With r²SCAN, we obtain for Mg3Er (space group Fm-3m) a lowest optical phonon at the zone centre (negative if imaginary) of 163.0 cm⁻¹. With r²SCAN, we obtain for LiZn2GaPb (space group I-4m2) a density of states within about 0.2 eV of the Fermi level of 0.310 states/eV per atom. With r²SCAN, we obtain for bismuth niobate (space group C2/c) (under biaxial strain of -1% in the (001) plane) a lowest optical phonon at the zone centre (negative if imaginary) of 74.11 cm⁻¹. Calculations on cubic strontium titanate (space group Pm-3m) (applied [110]–[001] shear of +3.38%) with RS-DDH yield a computed band gap of 3.37 eV. As measured, unstrained SrTiO3 (Pm-3m) has a band gap of 3.2 eV (powder, photoelectrochemical photocurrent spectrum).